At the HSE06 level, ZnTe (zinc telluride) (P6422) (-1.2% biaxial strain in the (11-20) plane) shows a volume of 26 Å³ per atom. In the lab, unstrained ZnTe (F-43m) shows a volume of 28.22 Å³/atom (diffraction).

According to r²SCAN, CoPtCu3Al3 (P4mm) (on the lattice of CoPtNi3Al3) has a density of states within about 0.2 eV of the Fermi level of 0.242 states/eV per atom, a spin polarisation near the Fermi level of 8.30 %, a shear modulus (Hill average) of 77.95 GPa, a Young's modulus (Hill average) of 208.7 GPa, an elastic constant C11 of 282.2 GPa and an elastic constant C12 of 165.8 GPa.